Simulation summary

When CdZn7Se2Te6 [Pmm2] (+1.6% biaxial strain in the (010) plane, other dimensions held) is calculated with DFT-r2SCAN, the frequency of the lowest Γ-point optical mode (negative values denote imaginary frequencies) is 34.13 cm-1, the mean electronic dielectric constant ε∞ is 7.617 and the static refractive index n(0) averaged over directions is 2.760.

We ran DFT-r2SCAN on Pt5In [P-62m] (+1.6% biaxial strain in the (0001) plane) (remark: without LO-TO splitting) and found that its highest Γ-point phonon frequency is 179 cm-1.

When InAlTe3 [R3c] is calculated with DFT (LDA), the theoretical VBM–CBM gap is 0.00 eV.

When LiSb3O4Cl2 [Amm2] is calculated with PBE0, the theoretical min. direct gap is 4.199 eV, the Voigt–Reuss–Hill shear modulus is 26.97 GPa, the Hill-averaged Young's modulus is 68.87 GPa, the polycrystalline Poisson's ratio ν (Hill average) is 0.277, the longitudinal sound speed in the polycrystalline material is 4.138 km/s and the speed of sound (shear waves, polycrystal) is 2.299 km/s.

We ran DFT-r2SCAN on Zr6C2B [P-31m] and found that its density of states within about 0.2 eV of the Fermi energy is 0.649 states/eV per atom.

When BeCd2HgTe4 [I-42m, tetragonal] is calculated with DFT (LDA), the hole effective mass mh* harmonically averaged over directions is 0.160 m₀, the Voigt–Reuss–Hill shear modulus is 19.51 GPa, the Hill-averaged Young's modulus is 51.81 GPa, the elastic modulus C11 is 66.42 GPa, the elastic modulus C12 is 41.83 GPa and the elastic modulus C13 is 41.86 GPa.

When AlAu4Ga3Mg4 [P-43m, cubic] is calculated with PET-OMAD-S (machine-learned potential), the speed of sound (shear waves, polycrystal) is 1.665 km/s and the Debye temperature (elastic) is 206.9 K.

We ran WC on As2Si2TaV [P4mm, tetragonal] and found that its volume is 15.1 Å³/atom.

When cadmoselite (cadmium(II) selenide) (+0.5% biaxial strain in the (10-10) plane) is calculated with BEEF-vdW, the energy relative to the unstrained structure is 0.165 meV atom⁻¹ and the mean in-plane normal stress in the tension-positive convention is 0.297 GPa.

We ran PET-MAD-S 1.6 (machine-learned potential) on Ga3AlNAs3 [Amm2] (remark: without LO-TO splitting) and found that its highest Γ-point phonon frequency is 483 cm-1.

When SnPbGe3Si3 [Pm] (+2% biaxial strain in the (001) plane) is calculated with DFT-HSE06, the theoretical VBM–CBM gap is 0.00 eV.

When cubic mercuric telluride [F-43m, cubic] (+2% uniaxial strain along [111]) is calculated with MN15, the theoretical VBM–CBM gap is 0.92 eV. In the lab, unstrained HgTe (F-43m) shows a band gap of 0 eV (a semimetal, at an unstated temperature).